First-principles data

MACE-MPA-0 (machine-learned potential) run on Ga6O (space group R-3m) finished: formation energy = -0.4 eV per atom
DFT-PBE run on β-Si3N4 (space group P6_3/m), starting from the P63 structure (remark: doubtful: it includes the strain energy of another functional's geometry) finished: formation energy = -1.1 eV per atom; vs measured: formation enthalpy -828 kJ/mol (powder, 298.15 K, fluorine combustion calorimetry)